PET-OMat-S (machine-learned potential) run on hexagonal quicksilver (Hg) [P6₃/mmc, hexagonal], (112̄0) face, 6.5 Å slab finished: surface energy γ = 0.1 J/m2
PBEsol run on monoclinic ScYO₃ [C2/m, monoclinic], neutral Y vacancy (VY), pure-element reservoirs, 30-atom supercell finished: defect formation enthalpy ΔHf = 13.2 eV
r2SCAN run on hexagonal MoWS₄ [P6̄m2, hexagonal], substitutional Cl on the S site (ClS) (next to 3 Mo), biaxial ε∥ = -1% on (0001), doping level 1/16 finished: calculated widest gap in the density of states around EF = 0.746 eV, calculated energy gap between occupied and unoccupied states = 0.000 eV [lab value: undoped MoWS4 (alloy, P63/mmc): band gap = 1.4 eV (photoluminescence at ambient conditions)]
r2SCAN+rVV10 run on Sc₂AlN₃, (101̄0)-oriented film, roughly 8 Å in thickness, a {211} face of the cubic parent, outermost scandium substituted with lutetium finished: calculated bandgap = 0.7 eV
rev-vdW-DF2 run on trigonal InGa₃Se₃S [P3m1, trigonal], substitutional Sn on the Ga site (SnGa) (site 1 of 3), substituted fraction x = 1/12 finished: calculated energy gap between occupied and unoccupied states = 0.000 eV
r2SCAN run on orthorhombic In₂GaP₃ [Imm2, orthorhombic], substitutional Zn on the Ga site (ZnGa), substituted fraction x = 1/5 finished: calculated widest gap in the density of states around EF = 1.323 eV, calculated energy gap between occupied and unoccupied states = 0.000 eV
PBEsol run on orthorhombic YNbB₄ [Pmmm, orthorhombic], neutral Y-on-Nb antisite defect (YNb), 24-atom simulation cell finished: D(E) averaged from about 0.4 eV below to about 0.4 eV above EF = 0.162 states/eV per atom
PBEsol run on monoclinic MgZn₃O₄ [Pm, monoclinic] finished: a-axis length = 5.565 Å, lattice parameter b = 3.236 Å, lattice parameter c = 10.70 Å
PBEsol run on trigonal MgZn₂O₃ [P3m1, trigonal], neutral interstitial O (Oᵢ), 36-atom simulation cell finished: largest displacement of a host atom = 0.757 Å
HSE06@PBE run on monoclinic GeSi₄(100) surface [C2/m, monoclinic], film thickness: 5.6 Å, termination: H finished: electron affinity = 3.0 eV
LDA (VWN) run on hexagonal MoSTe [P6₃mc, hexagonal], substitutional N on the S site (NS), doped with 25% nitrogen finished: calculated energy gap between occupied and unoccupied states = 0.000 eV
MS2 run on AgCu2Sn [Amm2], As substituting for Sn (site 2 of 2), 25% As finished: D(E) averaged from about 0.4 eV below to about 0.4 eV above EF = 0.270 states/eV per atom